Calculations on orthorhombic BST50 (BaSrTi₂O₆) (Amm2, #38) (-3% equibiaxial strain in (001)) with PBE yield a volume of 13 Å³/atom.
In the lab, TiNi (P21/m) at ambient pressure shows a volume of 13.68 Å³/atom (diffraction). Calculations on B2 nickel titanium (Pm3̄m, #221) (external pressure of 9 GPa) with PET-MAD-S 1.6 (machine-learned potential) yield a volume of 13 Å³/atom.